{"compound": "Fe2CoNi", "space_group": "P4/mmm, No. 123", "system": "shear strain of +1.5% between the [001] and [100] directions", "method": "PET-OMat-S (machine-learned potential)", "energy relative to the unstrained cell [meV/atom]": 0.828, "shear stress [GPa]": 1.533}
{"compound": "anatase HfO2", "method": "PW91", "remark": "doubtful: it includes the strain energy of another functional's geometry", "energy relative to the fluorite structure [meV/atom]": -75.74}
{"compound": "Cu3Au-type PdCu3", "system": "relaxed from Pm-3m", "method": "MEAM (force field)", "energy relative to the P4/mmm (form 1) structure [meV/atom]": 3.33}
{"compound": "In2GaAlN4", "space_group": "Pm, No. 6", "system": "shear strain of +5.4% between the [001] and [010] directions", "method": "HSE06@PBE", "computed band gap [eV]": 1.77}
{"compound": "In3GaP2As2", "space_group": "Cm, No. 8", "system": "[010] axis strained uniaxially by +1%", "method": "r2SCAN", "longest distance from In to its first shell of neighbours [Å]": 2.644, "mean transverse strain [%]": -0.262}
{"compound": "CoNiSi2", "space_group": "Pmc21, No. 26", "method": "LDA", "computed band gap [eV]": 0.00}
{"compound": "MnCoNi2", "space_group": "Pmmm", "system": "+1% biaxial strain in the (010) plane", "method": "PBEsol", "lattice constant a [Å]": 2.486, "lattice constant b [Å]": 3.468, "lattice constant c [Å]": 4.989, "density [g/cm³]": 8.929, "mean distance to the nearest neighbour [Å]": 2.453, "shortest distance from Ni to its first shell of neighbours [Å]": 2.435}
{"compound": "CaAu5", "space_group": "F-43m, No. 216", "method": "PBE", "remark": "doubtful: the k-mesh, or the interpolation on it, may be too coarse", "density of states at the Fermi level [states/eV per atom]": 0.309}
{"compound": "HfMoS4", "system": "sheet, on the lattice of WMoS4", "method": "BLYP", "work function [eV]": 5.73}
{"compound": "AgCrSe2", "space_group": "R3m, No. 160", "system": "biaxial ε∥ = +1%, (0001) plane", "method": "PBE0", "magnetic moment [μB per atom]": 0.75, "experiment": "unstrained AgCrSe2 (hexagonal delafossite-type, polar R3m): saturation moment per atom = 0.7 μB (single crystal, in a saturating field, pulsed-field magnetization)"}
{"compound": "HfZrN2", "space_group": "P4/mmm", "method": "PBE", "density of states within about 0.2 eV of the Fermi level [states/eV per atom]": 0.320, "mean Fermi velocity [10⁵ m/s]": 9.806, "shear modulus (Hill average) [GPa]": 153.5, "Young's modulus (Hill average) [GPa]": 384.4, "elastic constant C11 [GPa]": 454.0, "elastic constant C12 [GPa]": 204.7}
{"compound": "CdZn5O6", "space_group": "P3m1, No. 156", "system": "constrained to the MgZn5O6 lattice", "method": "PBEsol", "bulk modulus [GPa]": 168}
{"compound": "La2HgGeO6", "space_group": "P4/mmm", "method": "PBEsol", "density of states within about 0.2 eV of the Fermi level [states/eV per atom]": 0.257}
{"compound": "Tl2LiFeF6", "space_group": "P-3m1, No. 164", "method": "r2SCAN", "largest spin moment on one atom [μB]": 4.231}
{"compound": "BaSrZn2Ge2", "space_group": "P-6m2, No. 187", "method": "RPBE", "remark": "doubtful: it includes the strain energy of another functional's geometry", "formation energy [eV per atom]": -0.48}
{"compound": "SnSiGe2", "space_group": "Cm", "method": "PBEsol", "remark": "doubtful: it includes the strain energy of another functional's geometry", "energy relative to the Cm order with 61% unlike pairs [meV/atom]": 21.77}
{"compound": "Fe8CN", "space_group": "Fm-3m", "method": "HSE06", "computed band gap [eV]": 0.00}
{"compound": "Pb3ZrTi2O9", "space_group": "Cmm2, No. 35", "method": "MACE-MPA-0 (machine-learned potential)", "remark": "without LO-TO splitting", "highest zone-center phonon [cm⁻¹]": 765}
{"compound": "Fe4Ni3", "space_group": "Immm, No. 71", "system": "biaxial ε∥ = -3.6%, (001) plane", "method": "PBEsol", "lattice constant a [Å]": 2.388, "lattice constant b [Å]": 3.372, "lattice constant c [Å]": 18.03, "density [g/cm³]": 9.140, "mean distance to the nearest neighbour [Å]": 2.388, "shortest distance from Ni to its first shell of neighbours [Å]": 2.388}
{"compound": "MgCdS2", "space_group": "R3m, No. 160", "system": "(10-10) plane strained biaxially by +3%, remaining dimensions unchanged", "method": "PBEsol", "energy relative to the unstrained cell [meV/atom]": 15.88, "mean in-plane stress, positive in tension [GPa]": 3.568}
{"compound": "InAlO3", "space_group": "R3c", "method": "r2SCAN", "remark": "doubtful", "hole mass (harmonic mean over directions) [m_e]": 2.757}
{"compound": "ZnBi5", "space_group": "P-62m, No. 189", "system": "at 6 GPa", "method": "PBEsol", "remark": "doubtful", "density of states within about 0.2 eV of the Fermi level [states/eV per atom]": 0.512}
{"compound": "L12 NbZn3", "method": "PBEsol", "lattice constant a [Å]": 3.878, "density [g/cm³]": 8.229, "mean distance to the nearest neighbour [Å]": 2.742, "experiment": "a = 3.934 Å (cubic, ordered Cu3Au-type arrangement, X-ray powder diffraction)"}
{"compound": "InGaPAs", "space_group": "R3m", "system": "on the lattice of InGaPSb", "method": "PBE+D3(BJ)", "elastic constant C44 [GPa]": 28.77}